orthorhombic AgAu<sub>2</sub>Sn (space group Cmc2<sub>1</sub>) by HISS+SOC -> computed electronic band gap 0.0 eV
rhombohedral HoKSe<sub>2</sub> (space group R-3m), same cell size and shape as HoTlSe<sub>2</sub> by HSE -> total magnetic moment per atom 1.0 μB/atom
monoclinic SnGeS<sub>3</sub> (space group P2<sub>1</sub>/c) by HSE -> computed electronic band gap 2.2 eV [lab value: band gap = 2.23 eV]
cubic Na<sub>2</sub>MnI<sub>6</sub> (space group Fm-3m) by optB86b-vdW (remark: doubtful: it includes the strain energy of another functional's geometry) -> E<sub>f</sub> -0.9 eV per atom
tetragonal LiAg<sub>2</sub>NbSe<sub>4</sub> (space group P-42m) by PET-OMat-S (machine-learned potential) (remark: without LO-TO splitting) -> highest-frequency Γ mode without LO–TO splitting 365 cm^-1
monoclinic NiAl<sub>2</sub> (space group C2/m), ε<sub>biax</sub> = -0.75% in the (100) plane by EAM (force field) -> E<sub>strained</sub> − E<sub>unstrained</sub> 1.220 meV/atom, average in-plane stress (tensile positive) -1.979 GPa
monoclinic Ca<sub>2</sub>PtRhSi<sub>2</sub> (space group P2<sub>1</sub>/m), ε<sub>biax</sub> = -1.5% in the (001) plane by GGA-PBEsol -> atomic volume 19 Å³/atom
LaSm3N4 (space group Pm-3m), -3.6% uniaxial strain along [110] by r²SCAN (remark: doubtful: the average over energy may be far from the value at the Fermi level itself, and can even change the other way) -> near-Fermi-level density of states (DOS, window half-width ≈ 0.2 eV) 0.405 states/eV per atom
C11H20N2Te3 (space group P1) by optPBE-vdW (remark: doubtful: it includes the strain energy of another functional's geometry) -> E<sub>f</sub> 0.0 eV per atom
monoclinic Cr<sub>2</sub>NbVO<sub>8</sub> (space group P2/m) by MACE-MPA-0 (machine-learned potential) (remark: without LO-TO splitting) -> highest-frequency Γ mode without LO–TO splitting 759 cm^-1
trigonal ZnHgSSe (space group P3m1), ε<sub>biax</sub> = -1.5% in the (10-10) plane by GGA-PBEsol -> lowest Γ-point phonon frequency excluding acoustic modes (imaginary reported as negative) 32.38 cm^-1
cubic erbium phosphide (space group Fm-3m), ε<sub>biax</sub> = +3.6% in the (110) plane by WC (remark: not the ground state; doubtful: the run may have ended in a false, metastable or unconverged electronic or spin state) -> near-Fermi-level density of states (DOS, window half-width ≈ 0.2 eV) 8.492 states/eV per atom, average Fermi velocity 0.352 10⁵ m/s, spin polarisation in the vicinity of the Fermi level -96.05 %, largest local spin magnetic moment μ<sub>spin</sub> 2.660 μB [lab value: unstrained ErP (Fm-3m): ordered moment = 5.7 μB (for Er)]
orthorhombic Mn<sub>4</sub>P<sub>2</sub>O<sub>9</sub> (space group Pnma) by r²SCAN -> lowest Γ-point phonon frequency excluding acoustic modes (imaginary reported as negative) 48.27 cm^-1
tetragonal manganese dioxide (space group I4/m) by r²SCAN (remark: not the ground state) -> total magnetic moment per atom 1.0 μB/atom
hexagonal CrAu<sub>3</sub> (space group P6<sub>3</sub>/mmc), AFM ↑↓↑↓ by WC -> near-Fermi-level density of states (DOS, window half-width ≈ 0.4 eV) 0.570 states/eV per atom, largest local spin magnetic moment μ<sub>spin</sub> 3.656 μB, total energy with respect to the solution started from parallel spins -5.144 meV per Cr atom
tetragonal V<sub>3</sub>Ru<sub>2</sub> (space group P4/mmm) by PET-OMat-S (machine-learned potential) -> atomic volume 13 Å³/atom
orthorhombic Sc<sub>3</sub>AsSeS (space group Imm2), ε<sub>biax</sub> = -1% in the (001) plane by GGA-PBEsol -> atomic volume 19 Å³/atom
Au2AgSb (space group P4/mmm) by WC (remark: doubtful) -> average Fermi velocity 7.281 10⁵ m/s
rhombohedral Au<sub>6</sub>Al (space group R-3), P = 5 GPa by r²SCAN -> relative change in volume ΔV/V<sub>0</sub> -3.796 %
tetragonal Ti<sub>2</sub>CoCu (space group P4/mmm) by v2-sregTM -> total magnetic moment per atom 0.1 μB/atom
Cu6Si2O7 (space group P2/c) by SevenNet-0 (machine-learned potential) -> atomic volume 12 Å³/atom
rhombohedral CdGa<sub>4</sub>Sb<sub>4</sub>Se (space group R3m), ε<sub>biax</sub> = -0.8% in the (0001) plane by HSE -> computed electronic band gap 0.8 eV
cubic Ca<sub>6</sub>AlSnO<sub>2</sub> (space group Fm-3m), (001) in-plane biaxial strain of +3%, no out-of-plane cell relaxation by SOGGA -> computed electronic band gap 0.0 eV
trigonal In<sub>2</sub>Al<sub>4</sub>Sb<sub>3</sub>As<sub>3</sub> (space group P3m1) by PET-OMat-S (machine-learned potential) -> Voigt–Reuss–Hill shear modulus 23.33 GPa, E<sub>Hill</sub> 60.31 GPa, C<sub>11</sub> 76.17 GPa, C<sub>12</sub> 33.42 GPa, C<sub>13</sub> 29.50 GPa, C<sub>33</sub> 100.8 GPa
triclinic PtS<sub>2</sub>Cl<sub>6</sub> (space group P-1), P = 2 GPa by HSE06+D3(BJ) -> computed electronic band gap 3.0 eV
Fe4TiSi3 (space group P4/mmm) by GGA-PBEsol -> near-Fermi-level density of states (DOS, window half-width ≈ 0.2 eV) 0.260 states/eV per atom
rhombohedral AuCuBr<sub>6</sub> (space group R-3) by PBEsol+DMFT -> largest screened d-shell local moment in the paramagnetic phase 0.000 μB, max. instantaneous d moment 0.239 μB
cubic BaSrFeSbO<sub>6</sub> (space group F-43m) by DFT-LDA -> total magnetic moment per atom 0.5 μB/atom
orthorhombic Mn<sub>2</sub>NbB<sub>4</sub> (space group Immm) by MS-B86bl -> computed electronic band gap 0.0 eV
tetragonal AlW<sub>7</sub> (space group P4/mmm) by EAM (force field) -> atomic volume 16 Å³/atom
monoclinic InAlPSb (space group P2<sub>1</sub>/m), ε<sub>biax</sub> = +1% in the (001) plane by r²SCAN -> maximum distance from Al to its first-shell neighbors 2.556 Å, strain perpendicular to the (001) plane -0.857 %
trigonal CaMgCo<sub>2</sub>Si<sub>2</sub> (space group P-3m1), P = 9 GPa by PBEsol+DMFT -> largest screened d-shell local moment in the paramagnetic phase 0.175 μB, max. instantaneous d moment 1.315 μB, mass enhancement m*/m 1.298